Compound  Space group  Theory  Volume per atom [A^3/atom]  lab value
Al2ReO3C3N3  R3  r2SCAN  11.9  -
ScNiSi  Imm2  r2SCAN  14.8  ScNiSi (Pnma): volume 14.81 Å³/atom (diffraction)
LaRbO2  R-3m  HSE06  19.7  volume 19.82 Å³/atom (diffraction)
WV2B2P2  P6_3/mmc  r2SCAN  11.1  -
NbNTe  Pmmn  r2SCAN  22.1  -
PbTeO3  P41  PBE  18.4  PbTeO3 (C2/c): volume 17.46 Å³/atom (295 K, diffraction)
KPF6  Cmc2_1  r2SCAN  14.6  KPF6 (Pa-3): volume 14.32 Å³/atom (diffraction)
GaIrTb6  I222  r2SCAN  27.0  -
Rb2KAu7  P3m1  r2SCAN  26.6  -
Ce3Si2  P4/mbm  r2SCAN  25.8  -
V16Cr3O18F2  P-1  r²SCAN+U  10.5  -
Tc2Nb2Ba3O12  Amm2  r2SCAN  13.7  -
PbHgBa  P6_3/mmc  r2SCAN  35.6  -
Ge2SbTe2  R3m  r²SCAN+D4  28.6  -
NH4Se2Cl3  P-1  r²SCAN+D4  18.4  -
TiHfO4  C2/m  r2SCAN  12.7  -
Ag5PO4Te  P4/nmm  r²SCAN+rVV10  16.0  -
TiNaCl4  P2_1/c  r²SCAN+rVV10  23.1  -
PdRbF4  C2/c  r2SCAN  16.0  -
α-quartz-type GaAsO4  P3_121  r2SCAN  13.8  volume 13.63 Å³/atom (293 K, diffraction)
CsNaHfF6  R3  HSE06  20.5  -
AlN9  R-3  r2SCAN  20.2  -
BaSiH2  Pnma  PBEsol  17.1  -
HfP2  Pnma  r²SCAN+rVV10  16.3  -